With GGA-PBE, we obtain for hexagonal Pd8In3Sn in P-6m2, #187 (12 GPa) a DOS near E_F (about ±0.4 eV) of 0.367 states/eV per atom. Calculations on Ge3Si3N8 in Imm2 (+1.5% biaxial strain in the (001) plane) with PBE+D3 yield an effective mass of electrons of 0.38 m_e. Calculations on monoclinic SnSi7 in Pm, #6 with GFN1-xTB (tight binding) (remark: without LO-TO splitting) yield a maximum zone-center phonon frequency (no LO-TO splitting) of 467 cm-1. Calculations on tetragonal W3MoO12 in I4mm, #107 (biaxially strained by +2.4% in the (001) plane, cell otherwise fixed) with SevenNet-l3i5 (machine-learned potential) yield a total energy per atom referenced to zero strain of 26.41 meV/atom and a mean biaxial stress (tension positive) of 11.62 GPa. Calculations on trigonal WMo2Se6 in P3m1, #156 (keeping the WMo2S6 lattice) with DFT-LDA yield a calculated VBM–CBM gap of 0.53 eV. Calculations on tetragonal Ti3TaNb4Ru8 in P4mm, #99 (4 GPa) with GGA-PBE yield a DOS near E_F (about ±0.4 eV) of 0.776 states/eV per atom. With MACE-MPA-0 (machine-learned potential), we obtain for monoclinic RuCo2 in C2/m, #12 a mean atomic volume of 12.1 Å3/atom. With AM05, we obtain for Ag3Sb in P-6m2 (-2% biaxial strain in the (0001) plane) (remark: doubtful) a DOS near E_F (about ±0.2 eV) of 0.317 states/eV per atom and an average Fermi velocity of 10.32 10⁵ m/s. Calculations on tetragonal CrReS6 in P4/m, #83 with MACE-MPA-0 (machine-learned potential) (remark: without LO-TO splitting) yield a maximum zone-center phonon frequency (no LO-TO splitting) of 375 cm-1. With PBE+D3, we obtain for monoclinic Cd5HgS6 in Cm, #8 an effective mass of electrons of 0.10 m_e. With GGA-PBE, we obtain for a nanosheet of Bi2InSbS6 an effective mass of electrons of 0.26 m_e. Calculations on AlAs in R-3m with GGA-PBEsol yield a mean atomic volume of 18.2 Å3/atom. As measured, AlAs (F-43m) has a volume of 22.67 Å³/atom (diffraction).